DFT results

antiperovskite rubidium auride oxide by r²SCAN+rVV10 → atomic volume 32 Å³/atom [experiment: volume = 33.29 Å³/atom (diffraction)]
TiF2 (space group Amm2) by r²SCAN+U → atomic volume 12 Å³/atom [experiment: TiF2 (Fm-3m): volume = 11.42 Å³/atom (diffraction)]
gadolinium iridium boride (GdIrB₂) (space group Pnma) by r²SCAN → atomic volume 13 Å³/atom
Li3Ni2SbO6 (space group C2/m) by r²SCAN → atomic volume 9 Å³/atom [experiment: volume = 9.40 Å³/atom (298 K, diffraction)]
lithium iron sulfide (Li₂Fe₅S₈) (space group I4̄m2) by r²SCAN → atomic volume 20 Å³/atom
K2LiLuBi2 (space group P-4m2) by r²SCAN+rVV10 → atomic volume 34 Å³/atom
manganese cobalt boride (MnCo₃B₄) (space group Pmm2) by r²SCAN → atomic volume 8 Å³/atom
TlMnP₃O₉ (space group Pnma) by r²SCAN → atomic volume 15 Å³/atom
Li₅CSe₂ (space group C2/m) by r²SCAN → atomic volume 16 Å³/atom
LiBe2(BO3)F2 (space group C2) by r²SCAN → atomic volume 10 Å³/atom
titanium cobalt boride (TiCo₃B₂) (space group R3̄m) by GGA-PBE → atomic volume 10 Å³/atom
trirutile nickel(II) antimonate by r²SCAN+rVV10 → atomic volume 11 Å³/atom
Fe₆GeSi (space group P4/mmm) by r²SCAN → atomic volume 11 Å³/atom
barium cobalt oxide (BaCoO₂) (space group Imma) by r²SCAN → atomic volume 16 Å³/atom [experiment: BaCoO2 (P3121): volume = 16.62 Å³/atom (diffraction)]
thallium molybdenum telluride (Tl₅Mo₆Te₈) (space group Amm2), NM calculation by r²SCAN → atomic volume 32 Å³/atom
nickel rhodium hydride (Ni₇Rh₄H₄) (space group C2/m) by r²SCAN → atomic volume 9 Å³/atom